optPBE-vdW predicts that HfSe2SnTe2 (space group #12) has a DOS near E_F (about ±0.4 eV) of 0.196 states/eV per atom. HSE12 gives Cd3Cl4HgTl4 (space group #121) a DOS near E_F (about ±0.4 eV) of 0.089 states/eV per atom and a ΔH_mix relative to HgTlCl (P4/nmm) and CdTlCl (P4/nmm) of -2.751 meV atom⁻¹. DFT-HSE06 predicts that AuHfInNb3 (space group #1) has a DOS near E_F (about ±0.4 eV) of 0.603 states/eV per atom. DFT-r2SCAN predicts that V2Ni3Pd (space group Pmm2) has a DOS near E_F (about ±0.4 eV) of 0.818 states/eV per atom and a Γ-point frequency of the computational cell's topmost phonon branch of 278.8 1/cm. DFT-PBEsol predicts that In (indium metal) (space group #63) has a DOS near E_F (about ±0.4 eV) of 0.465 states/eV per atom, an isotropically averaged Drude plasma energy of 10.09 eV and a direction-averaged ρλ of 7.361 10⁻¹⁶ Ω m². Experimentally, In (I4/mmm) has a plasma energy of 10.9 eV (unrestricted Drude plus two-Lorentz fit). DFT-r2SCAN predicts that ScAl3 (scandium trialuminide) (space group #166) has a DOS near E_F (about ±0.4 eV) of 0.329 states/eV per atom. DFT-PBEsol predicts that Hf3In2Ti3 (space group #21) (remark: doubtful: the average over energy may be far from the value at the Fermi level itself, and can even change the other way) has a DOS near E_F (about ±0.4 eV) of 0.998 states/eV per atom. optB88-vdW gives Au2CaGaMg (space group #22) a DOS near E_F (about ±0.4 eV) of 0.451 states/eV per atom.